DFT-r2SCAN gives Sr2Au (Fm-3m) a formation energy of -0.53 eV per atom.
vdW-DF3-opt1 predicts that PbMgSnHgTe4 (#10) has a volume of 29.8 Å³ per atom.
PET-OMat-S (machine-learned potential) predicts that PtRh4Au4 (#139) has an elastic constant C44 of 64.03 GPa, a highest zone-centre vibration of the computed cell of 177.3 cm⁻¹, an energy of mixing from Pt5Au4 and Rh5Au4 in the I4/mmm structure of -1.548 meV/atom, a Poisson's ratio (Hill average) of 0.365, a longitudinal speed of sound in a polycrystal of 3.884 km/s and a transverse speed of sound in a polycrystal of 1.791 km/s.
SevenNet-0 (machine-learned potential) gives VPSe (#71) (same cell size and shape as NbPSe) (remark: without LO-TO splitting) a highest zone-center phonon of 469 cm⁻¹.
DSH predicts that AuNCO (#11) (same cell size and shape as AgNCO) has a theoretical smallest direct gap of 5.216 eV.
DFT-r2SCAN predicts that GeSi2 (#119) (-2% (001) biaxial strain) has a lattice constant a of 3.818 Å, a lattice constant c of 16.75 Å, a density of 3.504 g/cm³, a mean distance to the nearest neighbour of 2.359 Å, a shortest distance from Ge to its first shell of neighbours of 2.373 Å and a longest distance from Ge to its first shell of neighbours of 2.377 Å.
DFT-PBEsol predicts that Ba2Sr2AsSbI2 (#10) (same cell size and shape as Ba2Sr2AsSbBr2) (remark: without LO-TO splitting) has a highest zone-center phonon of 153 cm⁻¹.
rigid-ion Morse (force field) predicts that CaGeO3 (calcium metagermanate) (#148) has a volume of 11.6 Å³ per atom. In the lab, CaGeO3 (Pnma) shows a volume of 10.32 Å³/atom (diffraction).